First-principles data

| formula | symmetry | system | method | remark | result | experimental value |
|---|---|---|---|---|---|---|
| Li2TaOsO6 | R3 | -1.2% biaxial strain in the (0001) plane | PBE | - | magnetic moment 0.27 μB per atom | - |
| Heusler InCu₂Sc | Fm3̄m, #225 | - | PBE | - | lattice constant a 6.430 Å; density 7.169 g/cm³; mean distance to the nearest neighbour 2.784 Å | a = 6.362 Å (diffraction) |
| MoW₂O₉ | Cmmm, #65 | +2.4% uniaxial deformation along [010], cell otherwise fixed | PET-OMAD-S (machine-learned potential) | - | energy relative to the unstrained cell 9.293 meV/atom; uniaxial stress, positive in tension 8.187 GPa | - |
| Cr₂SSe | P3m1, #156 | - | PW91 | - | volume 22.6 Å³ per atom | - |
| SnSeTe | - | sheet | LDA | - | work function 5.32 eV | - |
| ScLuSi₂O₇ | C2, #5 | - | PBEsol | - | shortest distance from Sc to its first shell of neighbours 2.096 Å; longest distance from Sc to its first shell of neighbours 2.125 Å | - |
| GeSb₂Te₄ | R3̄m, #166 | under uniaxial strain of -1% in the [11̄00] direction | PBEsol | doubtful | density of states within about 0.2 eV of the Fermi level 0.323 states/eV per atom | - |
| CuNiRh₂ | Cm, #8 | under uniaxial strain of -1.5% in the [100] direction | PBE | - | density of states within about 0.2 eV of the Fermi level 1.416 states/eV per atom; mean Fermi velocity 2.040 10⁵ m/s | - |
| AlGa₄P₅ | R3m, #160 | shear strain of +4.5% between the [112̄0] and [11̄00] directions | LAK | - | hole mass (harmonic mean over directions) 0.293 m_e | - |
| SnAl₂CdO₆ | P6̄m2, #187 | - | r2SCAN | - | density 5.133 g/cm³; mean distance to the nearest neighbour 1.990 Å; lattice constant a 3.367 Å; lattice constant c 12.55 Å; mean distance from the Al site to its 6 nearest neighbours 2.136 Å | - |
| VWS4 | P-6m2 | at 1 GPa | optB88-vdW | - | magnetic moment 0.12 μB per atom | - |
| Zr3HfO8 | Pmm2 | +3% uniaxial strain along [001], other dimensions held | r2SCAN | - | mean distance to the nearest neighbour 2.059 Å; shortest distance from O to its first shell of neighbours 2.048 Å; longest distance from O to its first shell of neighbours 2.699 Å | - |
| ScRhLi₂O₄ | P3̄m1, #164 | at p = 2.5 GPa | PBEsol | - | lattice constant a 3.145 Å; lattice constant c 11.00 Å; density 3.978 g/cm³; mean distance to the nearest neighbour 1.832 Å; shortest distance from O to its first shell of neighbours 1.750 Å; longest distance from O to its first shell of neighbours 1.754 Å | - |
| Sn₂LaRbO₆ | P4/mmm, #123 | - | PBEsol+D3 | doubtful: it includes the strain energy of another functional's geometry | formation energy -2.27 eV per atom | - |
| SnPtAgLi | F4̄3m, #216 | - | PBEsol | - | volume 16.3 Å³ per atom | - |
| PtVTe₄ | P2/m, #10 | - | PBE+D3(BJ) | - | shortest distance from Te to its first shell of neighbours 2.676 Å; longest distance from Te to its first shell of neighbours 2.739 Å | - |
| WAs | I41md | - | MACE-MPA-0 (machine-learned potential) | - | bulk modulus 206 GPa | - |
| Sn₅MgO₆ | Pm, #6 | at p = 7.5 GPa | r2SCAN+D3(BJ) | - | longest distance from Mg to its first shell of neighbours 1.988 Å; change in volume -14.69 % | - |
| PbSi₅C₃Ge₃ | P3m1, #156 | - | PBE | - | density of states within about 0.4 eV of the Fermi level 0.280 states/eV per atom | - |
| HfSi5N8 | I-4 | - | AM05 | doubtful | hole mass (harmonic mean over directions) 2.012 m_e | - |
| Ti₃HfSi₄ | Pmmm, #47 | - | PBEsol | - | lattice constant a 3.666 Å; lattice constant b 4.266 Å; lattice constant c 7.606 Å; density 6.065 g/cm³; mean distance to the nearest neighbour 2.622 Å; shortest distance from Si to its first shell of neighbours 2.593 Å | - |
| Zr₃HfN₄ | Cmmm, #65 | (010) plane strained biaxially by -1.6% | PET-OMat-S (machine-learned potential) | - | volume 11.7 Å³ per atom | - |
| Na6AsPO8 | P23 | at 7.5 GPa | PBE | - | calculated smallest direct gap 3.714 eV | - |
| Hf3Ta2 | P3m1 | - | PBEsol | - | density of states within about 0.2 eV of the Fermi level 1.356 states/eV per atom | - |
| HfGeTe4 | Cmc21 | -0.75% biaxial strain in the (010) plane | HSE06@PBE | - | calculated smallest direct gap 0.613 eV | - |
| Ga2PAs | P3m1 | - | PBE+D3(BJ) | - | calculated band gap 0.83 eV | Ga2PAs (alloy, F-43m): band gap 2.0 eV (300 K) |
| SiSn | R3m, #160 | - | MACE-MPA-0 (machine-learned potential) | - | volume 27.5 Å³ per atom | - |
| In₂Ni₄MnLu | R3̄m, #166 | (0001) plane strained biaxially by +0.8% | PBE | - | magnetic moment 0.54 μB per atom | - |
| PtSSe | P3̄m1, #164 | P3̄m1-ordered, unlike-pair fraction 12% | PBE+D3(BJ) | - | energy relative to the P3m1 order with 25% unlike pairs -1.529 meV/atom | - |
| AlBN₂ | P4̄m2, #115 | under biaxial strain of -3.6% in the (001) plane, other dimensions fixed | LDA | - | calculated smallest direct gap 3.187 eV | - |
| Al₂NiRu | P4/mmm, #123 | - | PBE | - | formation energy -0.69 eV per atom | - |
| TiSnSr₂O₆ | P4/mmm, #123 | - | LAK | - | calculated smallest direct gap 3.012 eV | - |